According to rVV10, Sb on the Ta site (Sb_Ta) in TaHf2S4Te2 (space group P3m1) (1 in 4) has a lattice parameter a of 3.755 Å, a lattice constant c of 18.52 Å, an avg. dopant–NN distance (3 neighbors) of 2.730 Å and a change in average atomic volume of 3.162 %. According to r²SCAN, AuPd2Ca3 (space group Cmmm) has a lattice parameter a of 4.994 Å, a cell length b of 14.95 Å, a lattice constant c of 3.571 Å, a density ρ of 6.604 g/cm^3, a ⟨d_NN⟩ of 3.039 Å and a minimum nearest-neighbour distance of 3.023 Å. According to r²SCAN, Au4Si (space group C222_1) has a lattice parameter a of 5.971 Å, a cell length b of 7.816 Å, a lattice constant c of 7.856 Å, a density ρ of 14.78 g/cm^3, a ⟨d_NN⟩ of 2.479 Å and a minimum nearest-neighbour distance of 2.466 Å. In experiments on FeSi (P213), a = 4.495 Å. According to PBEsol, naquite (FeSi) has a lattice parameter a of 4.423 Å. According to PBEsol, P on the S site (P_S) (site 1 of 3) in Pt4S4SeTe3 (space group Cm) (1 in 12) has a lattice parameter a of 10.05 Å, a cell length b of 7.553 Å, a lattice constant c of 8.222 Å, an avg. dopant–NN distance (3 neighbors) of 2.422 Å and a change in average atomic volume of -1.162 %. At the r²SCAN level, Ta on the Nb site (Ta_Nb) (5-fold site) in Nb2Hf2CN2 (space group Imm2) (25% Ta) shows a lattice parameter a of 4.475 Å, a cell length b of 4.478 Å, a lattice constant c of 8.961 Å, an avg. dopant–NN distance (5 neighbors) of 2.205 Å and a change in average atomic volume of -0.214 %. According to r²SCAN, Sr on the K site (Sr_K) in TaKO3 (space group Pm-3m) (1 in 8) has a lattice parameter a of 3.994 Å, an avg. dopant–NN distance (12 neighbors) of 2.776 Å and a change in average atomic volume of 0.307 %. As measured, CdO (Fm-3m) has a = 4.69 Å and a density of 8.15 g/cm³ (293 K, crystalline). At the PBEsol level, CdO (space group Fm-3m) shows a lattice parameter a of 4.707 Å, a density ρ of 8.179 g/cm^3, a ⟨d_NN⟩ of 2.353 Å and an average bond length from Cd to its 6 closest atoms of 2.353 Å. In experiments on NbSe2Br2 (C2/m), a = 6.662, b = 11.677, c = 7.083 Å (293 K, X-ray diffraction, on the paper's own axes). At the r2SCAN+D3(BJ) level, NbSe2Br2 (space group C2/m) shows a lattice parameter a of 6.665 Å, a cell length b of 11.70 Å and a lattice constant c of 7.111 Å. According to r²SCAN, Cr7W (space group R-3m) has a lattice parameter a of 8.142 Å and a lattice constant c of 10.02 Å. According to r²SCAN, a substitutional Co dopant (Co_Fe) in fcc Fe (6.25% Co) has a lattice parameter a of 3.640 Å, an avg. dopant–NN distance (12 neighbors) of 2.567 Å and a change in average atomic volume of -0.612 %. According to r²SCAN, Sb substituting for Si in Sn3Si3N8 (space group P-6) (1 in 6) has a lattice parameter a of 8.310 Å, a lattice constant c of 3.236 Å, an avg. dopant–NN distance (4 neighbors) of 2.036 Å and a change in average atomic volume of 4.913 %. According to PBEsol, Al substituting for Pt in Y5Pt2Ag (space group Fmmm) (1 in 8) has a lattice parameter a of 11.01 Å, a cell length b of 11.02 Å, a lattice constant c of 12.97 Å, an avg. dopant–NN distance (9 neighbors) of 2.997 Å and a change in average atomic volume of 0.661 %. At the r²SCAN level, Rb on the Ba site (Rb_Ba) (4-fold site) in ReBa2LiN4 (space group P2_1/m) (1 in 8) shows a lattice parameter a of 6.568 Å, a cell length b of 6.015 Å, a lattice constant c of 7.493 Å, an avg. dopant–NN distance (4 neighbors) of 2.904 Å and a change in average atomic volume of 0.677 %. At the PBEsol level, Sn substituting for Zn in Zn2SiO4 (space group I-42d) (1 in 8) shows a lattice parameter a of 7.138 Å, a lattice constant c of 6.512 Å, an avg. dopant–NN distance (4 neighbors) of 2.271 Å and a change in average atomic volume of 4.720 %. According to r²SCAN, Ca on the K site (Ca_K) in AuKH3 (space group I4/mmm) (1 in 8) has a lattice parameter a of 5.757 Å, a lattice constant c of 8.312 Å, an avg. dopant–NN distance (12 neighbors) of 2.706 Å and a change in average atomic volume of -3.830 %. At the r²SCAN level, Ga2BaGe2 (space group Cmcm) shows a lattice parameter a of 4.380 Å, a cell length b of 10.82 Å, a lattice constant c of 10.20 Å, a density ρ of 5.798 g/cm^3, a ⟨d_NN⟩ of 2.706 Å and a minimum nearest-neighbour distance of 2.532 Å. At the r²SCAN level, P substituting for As (site 2 of 5) in In2Al8As5Sb5 (space group P1) (1 in 10) shows a lattice parameter a of 4.240 Å, a cell length b of 7.354 Å, a lattice constant c of 17.49 Å, an avg. dopant–NN distance (4 neighbors) of 2.454 Å and a change in average atomic volume of -0.536 %. At the r²SCAN level, Zn8Ti3Zr (space group P3m1) shows a lattice parameter a of 5.074 Å and a lattice constant c of 8.200 Å. At the r2SCAN+D3(BJ) level, ZrSn3S8 (space group P3m1) shows a lattice parameter a of 3.662 Å and a lattice constant c of 23.79 Å. According to r²SCAN, Sc4Y (space group I4/mmm) has a lattice parameter a of 3.377 Å, a lattice constant c of 23.32 Å, a density ρ of 3.355 g/cm^3, a ⟨d_NN⟩ of 3.284 Å and a minimum nearest-neighbour distance of 3.261 Å. According to HSE06, Rb2TiBrI5 (space group I4mm) has a lattice parameter a of 8.172 Å and a lattice constant c of 11.21 Å. At the r²SCAN level, Ni on the Pd site (Ni_Pd) (next to 2 Mg and 10 Pd) in Pd5Mg (space group R32) (1 in 20) shows a lattice parameter a of 4.788 Å, a lattice constant c of 13.62 Å, an avg. dopant–NN distance (12 neighbors) of 2.741 Å and a change in average atomic volume of -0.849 %. According to r²SCAN, Au on the Ti site (Au_Ti) in ZnTi2N MAX phase (6.25% Au) has a lattice parameter a of 3.002 Å, a lattice constant c of 13.53 Å, an avg. dopant–NN distance (3 neighbors) of 2.517 Å and a change in average atomic volume of 1.420 %. At the r²SCAN level, Au on the Pt site (Au_Pt) (next to 2 Fe, 7 Pd and 3 Pt) in Pd5Pt5Fe2 (space group C2/m) (1 in 15) shows a lattice parameter a of 11.66 Å, a cell length b of 3.876 Å, a lattice constant c of 8.754 Å, an avg. dopant–NN distance (12 neighbors) of 2.787 Å and a change in average atomic volume of 0.408 %. According to r²SCAN, Al on the Si site (Al_Si) (next to 1 C) in Si6CGe5 (space group C222) (1 in 12) has a lattice parameter a of 5.329 Å, a cell length b of 16.09 Å, a lattice constant c of 5.364 Å, a d_avg (doped site to nearest atom) of 2.049 Å and a change in average atomic volume of 0.796 %. According to r²SCAN, V substituting for Zr in ZrMoO4 (space group I41/amd) (1 in 4) has a lattice parameter a of 4.967 Å, a lattice constant c of 9.927 Å, an avg. dopant–NN distance (8 neighbors) of 2.131 Å and a change in average atomic volume of -2.684 %. At the r²SCAN level, BiLa4As2Te (space group P2/m) shows a lattice parameter a of 7.774 Å, a cell length b of 4.492 Å, a lattice constant c of 7.882 Å, a density ρ of 6.655 g/cm^3, a ⟨d_NN⟩ of 3.142 Å and an average bond length from As to its 6 closest atoms of 3.099 Å. According to PBEsol, Gd on the Y site (Gd_Y) in tetragonal YSi2 (1 in 10) has a lattice parameter a of 3.926 Å, a lattice constant c of 14.56 Å, an avg. dopant–NN distance (12 neighbors) of 3.062 Å and a change in average atomic volume of 0.076 %. At the PBEsol level, Fe on the Rh site (Fe_Rh) in RhRuZrMg (space group F-43m) (1 in 8) shows a lattice parameter a of 6.311 Å, an avg. dopant–NN distance (8 neighbors) of 2.729 Å and a change in average atomic volume of -0.267 %. According to r²SCAN, Cd3ZnSe3Te (space group Pm) has a lattice parameter a of 7.079 Å, a cell length b of 4.335 Å and a lattice constant c of 7.494 Å. According to r²SCAN, AlCr4CuSe8 (space group F-43m) has a lattice parameter a of 10.48 Å.